Crystal, Space group, experimental value, Theory, Result
rhombohedral GeSe, No. 160, "GeSe (Pnma): band gap = 1.13 eV (single crystal, room-temperature absorption)", HSE06, calculated energy gap 0.7 eV
V3Mn5Si16, No. 16, -, r2SCAN, ρ_calc 5.19 g/cm^3; cohesion energy 4.61 eV/atom; electronic density of states at the Fermi level N(E_F) 0.201 per eV per atom
CaPbMgTe3, No. 156, -, r2SCAN+rVV10, total magnetic moment per atom 0.0 μ_B/atom
La6MoO12, No. 148, -, the RPA on formation and cohesion (on r2SCAN's orbitals), ΔE_f^RPA -3.32 eV/atom